{"formula": "orthorhombic TaHfYO6", "sg": "P212121", "xc": "DFT-HSE06", "volume [Å³/atom]": 12.4}
{"formula": "monoclinic Al3ZnIr5Si", "sg": "C2/m", "xc": "DFT-r2SCAN", "volume [Å³/atom]": 13.3}
{"formula": "ScTi8O6", "sg": "P2/m", "xc": "DFT-r2SCAN", "volume [Å³/atom]": 12.3}
{"formula": "CuZnS2", "sg": "I-42d", "xc": "DFT-r2SCAN", "volume [Å³/atom]": 18.4}
{"formula": "TaTeSe", "sg": "P-3m1", "xc": "r2SCAN+rVV10", "volume [Å³/atom]": 25.0}
{"formula": "monoclinic BC9N2", "sg": "Cm", "xc": "r2SCAN+rVV10", "volume [Å³/atom]": 9.0}
{"formula": "trigonal Cu4K3RbSe4", "sg": "P-3m1", "xc": "optB86b-vdW", "volume [Å³/atom]": 24.4}
{"formula": "tetragonal ZnPd6Zr", "sg": "P4/mmm", "xc": "DFT-r2SCAN", "volume [Å³/atom]": 15.3}
{"formula": "SrAl2O4", "sg": "Pnma", "xc": "DFT-r2SCAN", "volume [Å³/atom]": 10.2, "experimental value": "SrAl2O4 (P21): volume = 13.71 Å³/atom (diffraction)"}
{"formula": "tetragonal Al8ZnPt4Ni6Ti", "sg": "I4/mmm", "xc": "DFT-PBEsol", "volume [Å³/atom]": 12.8}
{"formula": "tetragonal Be3PdRh3", "sg": "I4mm", "xc": "DFT-r2SCAN", "volume [Å³/atom]": 11.2}
{"formula": "tetragonal Fe3Mn2Sb4", "sg": "P42/m", "xc": "DFT-PBEsol", "volume [Å³/atom]": 17.6}
{"formula": "monoclinic NbZn4Li3S8", "sg": "P2", "xc": "DFT-r2SCAN", "volume [Å³/atom]": 20.5}
{"formula": "Sn7Ge3O20", "sg": "Cmmm", "xc": "DFT-r2SCAN", "volume [Å³/atom]": 11.3}
{"formula": "monoclinic Bi2Si2O7", "sg": "C2/m", "xc": "DFT-PBEsol", "volume [Å³/atom]": 13.9}
{"formula": "trigonal MgLi2O2", "sg": "P-3m1", "xc": "DFT-r2SCAN", "volume [Å³/atom]": 8.4}